Computed values

formula & symmetry & system & functional & remark & result & measured \\
\hline
C5H4P2O3Te2 & P-1 & - & HSE06+D3(BJ) & - & average volume per atom 15.0 Å3/atom & - \\
In2Ge2O7 & Fd-3m, no. 227 & - & HSE06 & - & theoretical minimum direct energy gap 3.105 eV & In2Ge2O7 (C2/m): band gap 4.43 eV \\
MnK2Cl4Br2 & I4/mmm, no. 139 & - & DD-r²SCANH & - & maximum site-projected spin moment 3.414 μB & - \\
SbNO & Cc, no. 9 & - & AM05 & doubtful: it relaxed to a cell whose proportions differ from the given one's by over 8% & incompressibility 21 GPa & - \\
CSi4 & I-4m2 & - & rev-vdW-DF2 & - & density of electronic states g(E) within roughly 0.2 eV on either side of the Fermi level 0.080 states/eV per atom & - \\
ordered NbS0.5Se1.5 & P3m1, no. 156 & - & r²SCAN+D3(BJ) & - & stiffness matrix element C33 53.06 GPa; stiffness matrix element C44 6.54 GPa; ν_VRH 0.298 & - \\
MoWPt4Si6 & Pm & -1% biaxial strain in the (001) plane & PET-OMAD-S (machine-learned potential) & - & strain energy per atom 3.536 meV/atom; ⟨σ∥⟩ (tension positive) -3.849 GPa & - \\
BiSnTe3 & R-3, no. 148 & - & r²SCAN+D3(BJ) & - & theoretical band gap Eg 0.24 eV & - \\
Au2SiTe3 & Cm, no. 8 & - & GGA-PBEsol & - & ρ 7.610 g/cm3; mean NN distance 2.609 Å; unit-cell parameter a 7.859 Å; b lattice parameter 12.83 Å; unit-cell edge length c 7.506 Å; ∠(a, c) of the conventional cell 111.9 ° & - \\
Si5CSn4 & R3m, no. 160 & ε_biax = +0.5% in the (11-20) plane & GFN1-xTB (tight binding) & - & average volume per atom 23.0 Å3/atom & - \\
Ca2PI & P3m1, no. 156 & - & GGA-PBEsol & - & average volume per atom 31.8 Å3/atom & Ca2PI (R-3m): volume 29.75 Å³/atom (diffraction) \\
Ir2Ni2Ge3Si & Pm & +3% biaxial strain in the (010) plane & LDA & - & density of electronic states g(E) within roughly 0.2 eV on either side of the Fermi level 0.409 states/eV per atom; ⟨σ∥⟩ (tension positive) 4.501 GPa & - \\
ordered Zr0.5Ti0.5S2 & P2/m, no. 10 & ε_biax = -1.5% in the (100) plane & optB88-vdW & - & strain energy per atom 5.080 meV/atom; ⟨σ∥⟩ (tension positive) -2.622 GPa & - \\
Al6Ga2Ru & P-62m, no. 189 & - & r²SCAN+rVV10 & - & formation energy -0.20 eV atom⁻¹ & - \\
C4H10NO5Re & Pca2_1, no. 29 & at 1.5 GPa & HSEsol+SOC & doubtful & electron effective mass m* 7.13 mₑ & - \\
TiMg2O4 & P-3m1, no. 164 & - & GGA-PBEsol & - & average volume per atom 11.3 Å3/atom & - \\
Ni & Pm-3n, no. 223 & - & GGA-PBEsol & - & average volume per atom 10.6 Å3/atom & Ni (Fm-3m): volume 10.94 Å³/atom (diffraction) \\
TiNbCo4 & F-43m & - & vdW-DF2 & - & density of electronic states g(E) within roughly 0.2 eV on either side of the Fermi level 1.698 states/eV per atom & - \\
VCs2Cl5Br & I4mm, no. 107 & - & MS-B86bl & doubtful: it includes the strain energy of another functional's geometry & formation energy -1.50 eV atom⁻¹ & - \\
V4CrMn & P4/mmm & - & LDA & - & formation energy -0.17 eV atom⁻¹ & - \\
Au5Co & Cmmm & spins ferromagnetic & GGA-PBEsol & - & theoretical band gap Eg 0.00 eV & - \\
C16H22Br6F2As2Sn & P-1 & - & r²SCAN+D3(BJ) & - & formation energy -0.31 eV atom⁻¹ & - \\
Fe2PdTe4 & C2/m, no. 12 & - & GGA-PBEsol & - & ρ 8.404 g/cm3; mean NN distance 2.578 Å; unit-cell parameter a 13.03 Å; b lattice parameter 3.880 Å; unit-cell edge length c 6.485 Å; ∠(a, c) of the conventional cell 118.6 ° & - \\
CaHF & Pmmn & - & B1WC & - & strong-absorption onset (α = 10 μm⁻¹) 5.254 eV; R at 589 nm 6.355 %; real refractive index (589 nm) 1.674; extinction coefficient k at 589 nm 0.000; real refractive index (193 nm) 1.931; extinction coefficient k at 193 nm 0.562 & - \\
TaTi3P2 & I4mm & - & GGA-PBEsol & doubtful: the average over energy may be far from the value at the Fermi level itself, and can even change the other way & density of electronic states g(E) within roughly 0.2 eV on either side of the Fermi level 0.599 states/eV per atom & - \\
LiLu2OsO6 & P21/c & - & GGA-PBEsol & - & average Lu-site bond length (8 nearest neighbors) 2.383 Å & - \\
Mg3Hg2SeTe4 & R3m & +1% biaxial strain in the (0001) plane & GGA-PBEsol & - & average volume per atom 32.8 Å3/atom & - \\
FeCo3B4 & Pm & - & GGA-PBEsol & - & average volume per atom 7.6 Å3/atom & - \\
Pt3Hf5 & P-4m2, no. 115 & at the lattice parameters of Ti5Pt3 & r²SCAN & - & density of electronic states g(E) within roughly 0.2 eV on either side of the Fermi level 0.504 states/eV per atom & - \\
BiIrS & P2_13, no. 198 & uniaxial strain ε = -2.4% along [001] & r²SCAN & - & average volume per atom 19.4 Å3/atom & - \\
He & P63/mmc & at 1.5 GPa & HSE06+D3 & - & average volume per atom 10.0 Å3/atom & - \\
C32H22CuN8O4S4 & P1, no. 1 & at 2 GPa & rVV10 & doubtful: the gap is so narrow that the bands may be inverted & harmonic mean of the directional hole effective masses 2.093 mₑ & - \\